DFT results

| formula | symmetry | case | functional | remark | result | experiment |
|---|---|---|---|---|---|---|
| Sc₄In₃N₇ | Cm, monoclinic | - | PET-OMat-S (machine-learned potential) | - | volume 12 Å^3/atom | - |
| MoCrC₂ | P6₃/mmc, hexagonal | +1% biaxial strain in the (0001) plane, other dimensions held | PBEsol | - | strain energy 4.400 meV atom⁻¹; direction-averaged in-plane stress σ_ip (positive for tension) 7.679 GPa | - |
| Mn₃B | Cmcm, orthorhombic | - | LDA (VWN) | doubtful | near-Fermi-level density of states (DOS, window half-width ≈ 0.2 eV) 1.132 states/eV per atom | - |
| rutile-type zinc fluoride | - | - | PET-OMat-S (machine-learned potential) | - | volume 12 Å^3/atom | volume 11.56 Å³/atom (293 K, diffraction) |
| zinc blende hafnium nitride | - | - | LDA | - | near-Fermi-level density of states (DOS, window half-width ≈ 0.2 eV) 0.319 states/eV per atom | - |
| LaPbAlTiO₆ | P4₂/mmc, tetragonal | - | r2SCAN | - | calculated band gap E_g 2.5 eV | - |
| ferroelectric lithium niobate | R3c, rhombohedral | +0.8% uniaxial strain along [11-20] | PBE | - | strain energy 0.313 meV atom⁻¹; applied uniaxial stress (σ > 0 for tension) 1.175 GPa | - |
| Ti3V2CN4 | R-3m | - | GFN1-xTB (tight binding) | without LO-TO splitting | highest-frequency Γ mode without LO–TO splitting 514 cm^-1 | - |
| silver chromium diselenide (AgCrSe₂) | R3m, rhombohedral | - | PBE+U | - | highest spin moment of any atom 3.396 μB | ordered moment 2.7 μB (for Cr, neutron diffraction) |
| CdPbSe₂ | P4mm, tetragonal | - | PBEsol | - | calculated band gap E_g 0.0 eV | - |
| Sn₃Ge₃N₈ | R3̄m, rhombohedral | - | PBE+D3(BJ) | - | conduction-band effective mass 0.13 m_0 | - |
| strontium aluminum niobate (Sr₂AlNbO₆) | P4/mmm, tetragonal | - | PBE | doubtful | m_h* (harmonic average over directions) 2.671 m_0 | - |
| MgZnAs₂O₇ | C2/m, monoclinic | C2 order with 67% unlike pairs | SevenNet-0+D3(BJ) (machine-learned potential) | doubtful: the cells may differ in a second way, such as a distortion that only some of them made, so their differences needn't come from the stated change | volume 12 Å^3/atom | - |
| Al₂PAs | Pmn2₁, orthorhombic | - | PET-OMAD-S (machine-learned potential) | - | volume 22 Å^3/atom | - |
| Cs₂Li₂SiO₄ | P1̄, triclinic | -3.6% biaxial strain in the (100) plane | LDA | - | calculated lowest direct band-gap energy E_dir 4.076 eV | - |
| Ga₈P₃As₅ | P2, monoclinic | -2.25% uniaxial strain along [100] | PBEsol | - | conduction-band effective mass 0.06 m_0 | - |